First-principles data

Q: What does r2SCAN give for the strontium calcium indium oxide Sr2CaInO (P4/mmm, tetragonal)?
A: The ρ(300 K) is 38.2 μΩ-cm.

Task: estimate the r2SCAN-L result for ε-Cu3Sn (Pmmn, orthorhombic) (ε_biax = +1.6% in the (001) plane).
Answer: average DOS within approximately ±0.2 eV of the Fermi level 0.257 states/eV per atom

Task: estimate the PBEsol result for AlSb3S2Se4 (Cm, monoclinic).
Answer: volume per atom 35.2 Å³ per atom

Q: What does GFN1-xTB (tight binding) give for MnP-type nickel monosilicide (ε_biax = +2% in the (100) plane) (remark: doubtful: it relaxed to a cell whose proportions differ from the given one's by over 8%)?
A: The wavenumber of the lowest-lying optical phonon at the Brillouin zone centre (negative if imaginary) is 63.21 cm⁻¹.

Q: What does r2SCAN give for wurtzite SiGe (P6_3mc, hexagonal) (4 GPa)?
A: The wavenumber of the lowest-lying optical phonon at the Brillouin zone centre (negative if imaginary) is 72.23 cm⁻¹.

Task: estimate the OFR2 result for intermetallic Ir2PdGa (P4/mmm, tetragonal) (lattice fixed to that of Ir2NiGa).
Answer: average DOS within approximately ±0.2 eV of the Fermi level 0.657 states/eV per atom and avg. Fermi velocity v_F 4.086 10⁵ m/s

Q: What does r2SCAN+D3(BJ)-ATM+SOC give for Ti2GeSi3 (P4/nmm)?
A: The average DOS within approximately ±0.4 eV of the Fermi level is 0.707 states/eV per atom.

Q: What does OFR2 give for intermetallic CoPt4 (I4/m, tetragonal)?
A: The volume per atom is 14.4 Å³ per atom.

Q: What does PBEsol give for intermetallic Ti2NbV2Fe (C2/m, monoclinic) (ε_biax = -3% in the (100) plane)?
A: The calculated E_g is 0.00 eV.

Q: What does mBJ give for the rubidium chromium fluoride RbCrF6 (R-3, rhombohedral) (ε_biax = -2.4% in the (0001) plane)?
A: The net spin moment is 0.12 Bohr magnetons per atom.

Q: What does LDA give for intermetallic BaSr2Zn (P4/mmm, tetragonal)?
A: The average DOS within approximately ±0.2 eV of the Fermi level is 1.174 states/eV per atom, the avg. Fermi velocity v_F is 3.106 10⁵ m/s, the isotropically averaged Drude plasma energy is 3.288 eV, the basal-plane Drude plasma energy ħω_p is 3.300 eV, the unscreened plasma frequency along c is 3.265 eV and the (ρλ)_avg over directions is 20.89 10⁻¹⁶ Ω m².

Q: What does HSE12 give for La6InAgZn4 (I4/mmm) (-2.4% uniaxial strain along [001])?
A: The volume per atom is 27.9 Å³ per atom.

Q: What does LDA give for tantalum tetratelluride (P4/mcc, tetragonal) (+2.25% [110]/[001] shear strain)?
A: The strain energy is 0.438 meV/atom and the shear stress σ_s is 0.216 GPa.

Q: What does BEEF-vdW give for Sc2TeS (R3m, rhombohedral)?
A: The volume per atom is 21.4 Å³ per atom.

In the lab, Ir (Fm-3m) shows a volume of 14.15 Å³/atom (diffraction).
Task: estimate the vdW-DF3-opt1 result for hcp Ir (P63/mmc).
Answer: volume per atom 14.3 Å³ per atom

Q: What does PET-MAD-S 1.6 (machine-learned potential) give for W2Mo2GeSi7 (P4mm)?
A: The formation enthalpy is -0.33 eV atom⁻¹.